Simulation summary

NaAu2Cl3 (I4/mmm) was studied in PBEsol, where its C13 equals 33.18 GPa, its C33 equals 156.7 GPa, its C44 equals 3.49 GPa and its polycrystalline Poisson's ratio ν (Hill average) equals 0.373.

RhSbSe (No. 198) was studied in r²SCAN, where its length of lattice vector a equals 6.224 Å, its density equals 8.366 g cm⁻³ and its average nearest-neighbor distance ⟨d_NN⟩ equals 2.579 Å. Measurements on RhSbSe (P213) find a = 6.176 Å (pyrite type, 298 K, ordered) and a density of 8.56 g/cm³ (pyrite type, 298 K, ordered, X-ray density).

VNO (No. 14) was studied in HSE06, where its calculated E_g^dir equals 1.702 eV.

Within revTPSS, NbVFe (Imma) (remark: doubtful: it includes the strain energy of another functional's geometry) is found to have a heat of formation of -0.14 eV atom⁻¹.

anti-ReO3-type sodium nitride was studied in MN15-L, where its calculated energy gap equals 0.00 eV.

SnAu (No. 70) was studied in MS1, where its cell volume per atom equals 21.8 Å³ per atom. In the lab, SnAu (P63/mmc) shows a volume of 22.35 Å³/atom (diffraction).

FeSi-type AlPt was studied in LDA (remark: doubtful: it includes the strain energy of another functional's geometry), where its heat of formation equals -1.11 eV atom⁻¹. Experimentally, AlPt (P213) has a formation enthalpy of -47.95 kcal/mol, or -1.04 eV/atom (298 K).

Within GFN1-xTB (tight binding), Al2PAs (No. 115) (+2.4% [001] uniaxial strain) is found to have a strain energy E_s of 2.385 meV atom⁻¹ and a σ (uniaxial, tension positive) of 1.538 GPa.

Hg3K3Rb3TeSe2 (No. 44) was studied in PBEsol+D3, where its calculated energy gap equals 1.76 eV.

Within r2SCAN0, Ag2RbKO4 (No. 38) (pressure: 10 GPa) is found to have a calculated energy gap of 3.24 eV.

PtLa2Ge (No. 38) was studied in r²SCAN, where its electrical resistivity at 300 K equals 52.4 μΩ-cm.

MnNaSe2 (No. 119) was studied in PBEsol, where its heat of formation equals -0.53 eV atom⁻¹.

InCuScY (No. 216) was studied in TPSS, where its cell volume per atom equals 21.8 Å³ per atom.

Within HSE06, Ga2In2S5Se (No. 5) (uniaxial strain ∥ [100]: -4.5%, transverse dimensions constant) is found to have a frequency of the lowest Γ-point optical mode (negative values denote imaginary frequencies) of 59.03 1/cm.

alpha-hafnium ((10-10)-plane biaxial strain: -0.5%) was studied in HSE06, where its frequency of the lowest Γ-point optical mode (negative values denote imaginary frequencies) equals 66.20 1/cm.

Within r2SCAN+D3(BJ), RbCs5Cl2Br4 (No. 12) (remark: doubtful) is found to have an orientationally averaged effective hole mass (harmonic average) of 1.799 m_e.